Compound, Space group, Case, Method, Remark, Result, lab value
T′-La2PdO4, -, at a pressure of 6 GPa, GGA-PBE, doubtful, density of states within about 0.2 eV of the Fermi energy 0.333 states/eV per atom, -
Ga2NAs, Cm, -, DFT-LDA, doubtful: it includes the strain energy of another functional's geometry, ΔHf -0.29 eV per atom, -
potassium hexabromoselenate, Fm-3m, uniaxial [110] strain of -0.5%, GGA-PBE, -, atomic volume 33.9 A^3/atom, unstrained K2SeBr6 (Fm-3m): volume 30.91 Å³/atom (diffraction)
shandite-type Ni3Sn2S2, -, at a pressure of 15 GPa, rev-vdW-DF2, -, computed bandgap 0.00 eV, "Ni3Sn2S2 (R-3m) at ambient pressure: band gap 0 eV (metallic, no gap)"
ordered Zr1.5Ti1.5InC, P4mm, -, GGA-PBE, -, density of states within about 0.2 eV of the Fermi energy 0.665 states/eV per atom; energy relative to the ordered P-4m2 structure 5.612 meV/atom, -
α-copper indium diselenide, -, "+1% biaxial strain parallel to (001), zero out-of-plane strain", GGA-PBEsol, -, average nearest-neighbor distance 2.469 Å; d_min(Cu–first shell) 2.413 Å; first-shell Cu bond distance (max.) 2.413 Å, -
NbTiSiGe, Pmmm, -, GGA-PBE, -, ΔHf -0.40 eV per atom, -
PbHgS2, R3m, -, GGA-PBE, -, direction-averaged hole mass mh (harmonic mean) 0.656 m_0, -
Ti2CN, P-3m1, on the lattice of Zr2CN, GGA-PBE, -, average nearest-neighbor distance 2.317 Å; average Ti-site bond length (6 nearest neighbors) 2.331 Å, -
zirconium nitride, P6_3/mmc, -, r²SCAN, doubtful, mean carrier speed at the Fermi energy 6.228 10⁵ m/s, -
MgSnO2, P21/m, -, MACE-MPA-0 (machine-learned potential), doubtful: it includes the strain energy of another functional's geometry, ΔHf -1.94 eV per atom, -
triiron tetraselenide, C2/m, -, MACE-MPA-0 (machine-learned potential), -, ΔHf -0.22 eV per atom, formation enthalpy -50.7 kcal/mol (298 K)
ordered In0.6Al0.4Sb, C2, -, MACE-MPA-0 (machine-learned potential), -, atomic volume 33.4 A^3/atom, -
zinc-blende lead selenide, -, -, DFT-LDA, -, ΔHf -0.22 eV per atom, "PbSe (cubic, Fm-3m): formation enthalpy -103 kJ/mol, or -0.534 eV/atom"
NbTa3O8, P4/mmm, -, PBE+rVV10L+U, doubtful, density of states within about 0.4 eV of the Fermi energy 0.871 states/eV per atom, -
MnZnTe2, Cm, (010)-plane biaxial strain: +0.75%, DFT-LDA, -, magnetization M 0.00 μB/atom, -